Simulation summary

formula; space group; case; functional; remark; result; measured
rhombohedral LaAcGa2O6; #155; -; r²SCAN, of the electrons alone, at long wavelengths; -; "refractive index 2.141; Δn 0.031"; -
wurtzite MgS; #186; -; r²SCAN; -; "largest squared coupling factor of the longitudinal thickness mode 6.9 %; maximum longitudinal piezoelectric strain coefficient 12.6 pC/N; maximum longitudinal piezoelectric constant e33 0.62 C/m²; maximum effective transverse piezoelectric coefficient e31,f 0.56 C/m²; piezoelectric voltage coefficient g33 along the direction of its maximum 180.0 mV m/N; largest ratio of the squared effective piezoelectric coefficient e31,f to the absolute permittivity 4.9 GPa"; -
SiHBr; C2/m; -; the Bethe-Salpeter equation (on r²SCAN's bands); -; "BSE binding energy of the lowest singlet exciton 0.866 eV; energy of the first bright exciton relative to the lowest singlet exciton 0.000 meV; total oscillator strength density of the lowest-lying bright exciton 1.39 per nm³; oscillator strength f of the lowest-energy bright exciton, maximized over light polarization 4.2 per nm³; E(S1) − E(T1) 221.8 meV"; -
monoclinic SmNbO4; #15; -; GGA-PBEsol; -; "mean linear thermal expansion coefficient at 300 K (full QHA, PBEsol) 10.7 ×10⁻⁶ K⁻¹; proportion of the positive thermal expansion contribution cancelled by negative-Grüneisen phonons at 300 K in PBEsol 0.0 %"; -
cubic Ca2AuIn; #225; -; r²SCAN; -; "width of the hyperbolic energy window 0.00 eV; chroma C* 11; CIE 1976 lightness (L*) 79; a* value 2; color coordinate b* 11; lowest plasma energy ħω_p over all polarisations 6.51 eV"; -
tetragonal Th(CN2)2; #139; -; HSE; -; calculated bandgap energy 3.74 eV; -
wolframite-type InTaO4; -; -; DD-r²SCANH with spin-orbit coupling; -; smallest vertical gap relative to the band gap Eg, both from DD-r2SCANH 0.18 eV; -
cubic TlTcO4; #198; -; r²SCAN+rVV10; -; volume per atom 17.5 Å3/atom; -
orthorhombic CuC4N3; #31; -; r²SCAN+D4; -; "frequency of the lowest-lying optic mode at the zone centre 18 1/cm; maximum zone-center phonon frequency with LO-TO splitting 2293 1/cm"; -
cubic Tl4Al3Si3O12Cl; #218; temperature: 300; Boltzmann equation in r²SCAN; -; "lattice thermal conductivity (κxx + κyy + κzz)/3 at 300 K in r2SCAN 1.38 W/(m·K); lattice contribution to the thermal conductivity along the least conducting axis at 300 K, calculated by solving the BTE with the r²SCAN functional 1.38 W/(m·K); κL anisotropy (max/min) at 300 K from the r²SCAN phonon BTE 1.00; mean relative phonon linewidth at 300 K (BTE, r2SCAN) 3.4 %; wave-like tunneling fraction of the lattice thermal conductivity at 300 K from the Boltzmann transport equation with r2SCAN 39 %"; -
orthorhombic InGaS3; #40; -; r²SCAN+rVV10; -; "density 3.99 g cm⁻³; ΔE vs. competing phases 11 meV/atom; cohesive energy Ec 3.77 eV per atom"; -
LiGaSiO4; I-4; -; a learned potential, which relaxed it where DFT didn't; -; "MLIP-optimized volume 11.68 Å3/atom; formation energy E_f from a purely MLIP-based relaxation -2.720 eV per atom; MLIP hull distance at the MLIP-optimized geometry 42 meV/atom"; -
monoclinic KAsS2; #9; -; r²SCAN+rVV10; -; magnetization M 0.00 μB/atom; -
triclinic NO2ClF2; #2; -; r²SCAN+D4; -; E_f -0.48 eV per atom; -
monoclinic B2O3; #5; -; a learned potential, on a structure that the potential relaxed and DFT didn't; -; "equilibrium volume V0 from ML force field relaxation only (no DFT relaxation) 13.94 Å3/atom; MLIP formation energy (MLIP-relaxed structure, no DFT relaxation) -2.633 eV per atom; ML-potential decomposition energy (negative if stable, structure relaxed by the potential and not by DFT) 53 meV/atom"; "B2O3 (P3121): volume 9.05 Å³/atom (diffraction); B2O3 (phase not stated): formation enthalpy -1263.6 kJ/mol (298 K)"
tetragonal HfZr2Zn; #123; -; anisotropic Eliashberg theory in PBEsol; -; superconducting transition temperature from anisotropic Eliashberg theory 4.3 K; -
YRu2Ge2; I4/mmm; -; GGA-PBEsol; -; intrinsic resistivity at 300 K 21.3 μΩ cm; -
NaCaI3; R3c; carriers: electrons; a calculation of masses (PBEsol's bands fitted to HSE06's, with spin-orbit coupling); -; "smallest principal electron effective mass (HSE06) 0.37 m0; me* (HSE06, heaviest direction) 0.40 m0; HSE06 electron DOS mass 0.40 m0; assured electron density-of-states effective mass (HSE06) 0.30 m0; electron Fermi-surface complexity factor calculated with the HSE06 hybrid functional 1.1; assured electron complexity factor (HSE06) 1.0"; -
rhombohedral Ba4N2BrF; #166; -; the Wannier-Mott model (on r²SCAN's masses and permittivity); -; "Wannier exciton Bohr radius aX 4.8 Å; Eb (Wannier-Mott) 0.300 eV"; -
triclinic CsSi4(SeH)3Se7; #1; -; r²SCAN; -; electronic contribution to the dielectric constant from r2SCAN 4.15; -
orthorhombic BaSi; #63; -; r²SCAN+rVV10; -; magnetization M 0.00 μB/atom; -
rhombohedral ScRuSb; #166; -; r²SCAN; the magnetic order is undecided; magnetization M 0.14 μB/atom; -
orthorhombic Rb2Se3; #36; -; HSE; -; calculated bandgap energy 1.59 eV; -
defect chalcopyrite ZnGa2Se4; #82; -; r²SCAN; -; smallest direct gap of the r2SCAN band structure underlying the model 2.04 eV; band gap 2.2 eV (defect chalcopyrite, 298 K, approximate)